## monoclinic O3W in P21/c, #14
r2SCAN meta-GGA results
lattice parameter a: 7.351 Å
lattice parameter b: 7.567 Å
c-axis lattice parameter: 10.626 Å
beta: 133.14 degrees
experiment: a = 7.297, b = 7.528, c = 7.68 Å (monoclinic, powder, P21/n setting, XRD Rietveld refinement, on the paper's own axes)

## ClInS4Sb2 in C2/m, #12
HSE06+D3 results
lattice parameter a: 19.506 Å
lattice parameter b: 3.810 Å
c-axis lattice parameter: 11.265 Å
beta: 117.79 degrees
experiment: a = 19.877, b = 3.852, c = 11.484 Å (293 K, X-ray diffraction, on the paper's own axes)

## rhombohedral As
r²SCAN0 results
remark: it relaxed far from the starting structure
bulk modulus: 21 GPa
experiment: bulk modulus 63.1 GPa (298 K)

## AlNi2Ti in Fm-3m, #225
DFT (PBE) results
net magnetic moment μ: 0.0 μB per atom

## AuLa in Pnma, #62
HSEsol results
volume per atom: 27 Å³ per atom

## MoSi2-type CuHf2 in I4/mmm, #139
r²SCAN0 results
ΔH_f: -0.1 eV per atom

## fluorite CdF2 in Fm-3m
rev-vdW-DF2 results
bulk modulus: 102 GPa
experiment: bulk modulus 105.4 GPa (fluorite, 295 K, adiabatic, ultrasonic pulse)

## rock-salt BaSe in Fm-3m
PBE+D3 results
rigidity modulus μ of the isotropic aggregate: 22.4 GPa
Young's modulus (isotropic average): 56.3 GPa
orientation-averaged Poisson's ratio: 0.260
elastic stiffness constant C11: 92.4 GPa
elastic stiffness constant C12: 12.4 GPa
elastic stiffness constant C13: 12.4 GPa

## rutile F2Ni
vdW-DF2 results
longitudinal sound speed: 5.90 km s⁻¹
S-wave velocity V_S: 2.92 km s⁻¹
T_D: 417 K
experiment: longitudinal speed of sound 6.147 km/s (rutile, 300 K, isotropic Hill average from single-crystal elastic constants, ultrasonic pulse), transverse speed of sound 3.088 km/s (rutile, 300 K, isotropic Hill average from single-crystal elastic constants, ultrasonic pulse), Debye temperature 461.9 K (rutile, 300 K, from elastic constants, from Hill average sound velocities at room temperature, ultrasonic pulse)

## Cl4W in C2/m, #12
PBE+D3 results
net magnetic moment μ: 0.0 μB per atom

## In in I4/mmm, #139
revPBE results
longitudinal sound speed: 2.37 km s⁻¹
S-wave velocity V_S: 0.784 km s⁻¹
T_D: 85.9 K
experiment: longitudinal speed of sound 2.56 km/s (polycrystal, 293 K), transverse speed of sound 710 m/s (A6 (tetragonal)), Debye temperature 108 K (tetragonal, 0 K, calorimetric)

## B4K2O7 in P-1, #2
SCAN results
computed smallest direct band-gap energy E_g,dir: 5.54 eV

## CdCl2 in R-3m, #166
AM05 results
remark: it relaxed far from the starting structure
volume per atom: 41 Å³ per atom
experiment: volume 24.94 Å³/atom (diffraction)

## Pt2Si in I4/mmm, #139
vdW-DF-cx results
lattice parameter a: 3.941 Å
c-axis lattice parameter: 5.954 Å
experiment: a = 3.933, c = 5.91 Å (α, ZrH2 type, at 34 at.% Si)

## zincblende SZn
r2SCAN meta-GGA results
maximum phonon frequency at Γ with the non-analytical term correction: 344 1/cm
LO(Γ) frequency: 344 1/cm
experiment: zone-centre LO phonon 350 cm⁻¹ (sphalerite, 298 K, natural grains in sulfide ore, Raman)

## wolframite-type MgMoO4
revPBE results
volume per atom: 12 Å³ per atom
experiment: MgMoO4 (C2/m): volume 13.23 Å³/atom (293 K, diffraction)

## scheelite O4SrW in I41/a, #88
r²SCAN+D3 results
ΔH_f: -2.9 eV per atom
experiment: formation enthalpy -393 kcal/mol, or -2.84 eV/atom (298 K)

## rhombohedral Br3Cr
PBE0 results
computed electronic band gap: 3.9 eV
experiment: optical gap 1.68 eV (4.2 K, optical absorption)

## B2 CsI
HSE06 hybrid DFT results
total (electronic + ionic) dielectric constant: 9
experiment: static permittivity 6.31

## AlB2-type B2Nb
MS2 results
volume per atom: 9 Å³ per atom

## Cs3Sb2Br9 in P-3m1
r2SCAN meta-GGA results
lattice parameter a: 7.981 Å
c-axis lattice parameter: 9.794 Å
experiment: a = 7.902, c = 9.712 Å (layered vacancy-ordered perovskite, 300 K, powder XRD)

## S11Ta2Tl4 in P-1, #2, r2SCAN+rVV10 optimized structure
PBEsol+DMFT at 600 K with a fixed double counting, paramagnetic results
computed electronic band gap: 1.6 eV

## AlB2-type B2Hf
vdW-DF3-opt2 results
rigidity modulus μ of the isotropic aggregate: 245 GPa
Young's modulus (isotropic average): 559 GPa
orientation-averaged Poisson's ratio: 0.141
elastic stiffness constant C11: 605 GPa
elastic stiffness constant C12: 70.9 GPa
elastic stiffness constant C13: 134 GPa
experiment: shear modulus 228 GPa, Young's modulus 500 GPa (polycrystal), Poisson's ratio 0.12 (polycrystal)

## Mn2Al3Si3O11(OH)3 in P21/m
r²SCAN+D3 results
remark: D3 may have made this false
bulk modulus: 149 GPa

## CdO in Fm-3m
SCAN results
ΔH_f: -1.2 eV per atom
experiment: formation enthalpy -61.7 kcal/mol, or -1.34 eV/atom (monteponite, 298 K)

## Li2MoO3(TeO3) in P21/c
vdW-DF2 results
volume per atom: 13 Å³ per atom
experiment: volume 12.17 Å³/atom (293 K, diffraction)

## EuIG (Eu3Fe5O12)
PBE+U results
rigidity modulus μ of the isotropic aggregate: 63.7 GPa
Young's modulus (isotropic average): 165 GPa
orientation-averaged Poisson's ratio: 0.292
elastic stiffness constant C11: 222 GPa
elastic stiffness constant C12: 86.8 GPa
elastic stiffness constant C13: 86.8 GPa
experiment: shear modulus 74.5 GPa (garnet, 298 K, Hill average of single-crystal stiffnesses), Young's modulus 192.6 GPa (garnet, 298 K, Hill average of single-crystal stiffnesses), Poisson's ratio 0.293 (garnet, 298 K, Hill average of single-crystal stiffnesses), C11 251 GPa (garnet, single crystal, 300 K), C12 107 GPa (ultrasonic velocities)

## CSnZr2 MAX phase
vdW-DF2 results
volume per atom: 19 Å³ per atom

## Al2Co3O12Si3 in Ia-3d, #230
revPBE+D3 results
remark: D3 may have made this false
bulk modulus: 172 GPa

## C14 Laves phase Cr2Ti
revPBE+D3 results
ΔH_f: -0.1 eV per atom

## BaF4Mn in Cmc21, #36
PBE+D3 results
volume per atom: 16 Å³ per atom
experiment: volume 16.13 Å³/atom (296 K, diffraction)

## La5Si3 in I4/mcm
SCAN results
volume per atom: 28 Å³ per atom
experiment: volume 28.05 Å³/atom (diffraction)